First-principles data

formula & space group & experiment & theory & volume per atom [Å3/atom] \\
\hline
RbScS2O8 & P-3m1, trigonal & - & DFT-r2SCAN & 15.9 \\
Tb4N2Se3 & C2/m, monoclinic & volume = 23.02 Å³/atom (diffraction) & DFT-r2SCAN & 23.1 \\